DFT-r2SCAN predicts that Al5PBi2Sb2 [R3m] ((0001) in-plane biaxial strain of +1.6%) has a volume of 29 Å³ per atom. HISS gives PtAgZn2 [Fm-3m] an elastic constant C44 of 79.43 GPa and a Poisson's ratio (Hill average) of 0.384. DFT-r2SCAN gives Mg2Si [Fm-3m] (at 3 GPa) a lowest optical phonon at the zone centre (negative if imaginary) of 282.1 cm⁻¹. GAM predicts that sodium aluminium hydride [Cmcm] (using the NaGaH4 cell parameters) has a static permittivity of 8. HISS+SOC predicts that Pb3Sn2S2Se3 [R3m] ((11-20) in-plane biaxial strain of -1%) has a calculated band gap of 0.4 eV. HISS predicts that Ti2Nb2CN3 [Amm2] has a density of states within about 0.2 eV of the Fermi level of 0.355 states/eV per atom. MACE-MPA-0 (machine-learned potential) gives Sc4Au3Al [R-3m] (at 3 gigapascals) a volume of 19 Å³ per atom. AM05 gives TlMgBiBr6 [P312] a mean electron mass of 0.89 electron masses. BEEF-vdW predicts that rhombohedral molybdenum(IV) sulfide (uniaxial strain ε = -1.5% along [11-20]) has a volume of 19 Å³ per atom. In experiments on unstrained MoS2 (R3m), the volume is 17.68 Å³/atom (diffraction). DFT-HSE06 gives BaMg2Au [Cmcm] a volume of 29 Å³ per atom. DFT-r2SCAN gives β-beryllia ((110) in-plane biaxial strain of +1%) a volume of 7 Å³ per atom. As measured, unstrained BeO (P42/mnm) has a volume of 6.97 Å³/atom (diffraction). DFT-PBEsol predicts that Ga3ScO6 [R-3] has a mean electron mass of 0.28 electron masses. DFT (LDA) predicts that AgCuIn4 [P4/mmm] (remark: without LO-TO splitting) has a top optical phonon of 173 cm⁻¹. LMBJ gives CsInS2 [I-4m2] (remark: doubtful) a hole mass (harmonic mean over directions) of 1.727 m_e. DFT (LDA) gives LiZrPtGa [F-43m] a calculated smallest direct gap of 1.710 eV. DFT-PBEsol gives CaPtN [P4_2/mmc] ((110) in-plane biaxial strain of +3%) a density of states within about 0.2 eV of the Fermi level of 0.285 states/eV per atom, an energy relative to the unstrained cell of 10.11 meV/atom and a mean in-plane stress, positive in tension of 3.143 GPa.